DFT results

compound; space group; system; method; result; experimental value
YIn2GaP4; Pmm2; -; DFT (PBE); mean atomic volume 21.0 Å3/atom; -
trigonal CaAl2Si2; No. 164; -; DFT (PBEsol); min. optical phonon freq. at Γ (imag. as negative) 124.2 1/cm; -
L12 Fe3Ni; No. 221; lattice parameters set to Fe3Pt values; MS2; "DOS within ~0.2 eV of EF 1.040 states/eV per atom; avg. Fermi velocity vF 3.020 10⁵ m/s; spin polarization P close to the Fermi level -63.45 %; largest atomic spin magnetic moment 2.637 Bohr magnetons"; -
rhombohedral Ni3TeP3Cl3; No. 146; uniaxial strain ∥ [0001]: -0.8%; PBE+D3(BJ); "DOS within ~0.2 eV of EF 0.644 states/eV per atom; ΔE vs. the undeformed cell 0.131 meV per atom; uniaxial stress (tension positive) -0.245 GPa"; -
Ag; Fm-3m; +2% uniaxial strain along [001]; PET-OMat-S (machine-learned potential); "ΔE vs. the undeformed cell 0.879 meV per atom; uniaxial stress (tension positive) 0.868 GPa"; -
trigonal InGa3Se4; No. 156; -; DFT-LDA; average electron effective mass 0.07 m_e; -
trigonal Cd6S5Se; No. 156; -; PBE+D3(BJ); formation energy per atom -0.65 eV per atom; -
tetragonal Cs2TaNbO6; No. 123; -; DFT-LDA; "G_VRH 129.9 GPa; Young's modulus (Voigt–Reuss–Hill average) 320.9 GPa; elastic stiffness c11 400.3 GPa; elastic stiffness c12 102.7 GPa; elastic stiffness c13 102.6 GPa"; -
cubic Pb3SiGe4; No. 215; -; DFT (PBE); mean atomic volume 30.2 Å3/atom; -
wurtzite aluminium arsenide; No. 186; -; PBE+D3(BJ); mean atomic volume 22.8 Å3/atom; AlAs (F-43m): volume = 22.67 Å³/atom (diffraction)
cubic AlB3As4; No. 215; under biaxial strain of -4.5% in the (001) plane; DFT-LDA; average electron effective mass 0.31 m_e; -
trigonal Sc2AlN3; No. 164; uniaxial strain ∥ [1-100]: +3%; AM05; min. optical phonon freq. at Γ (imag. as negative) 177.9 1/cm; -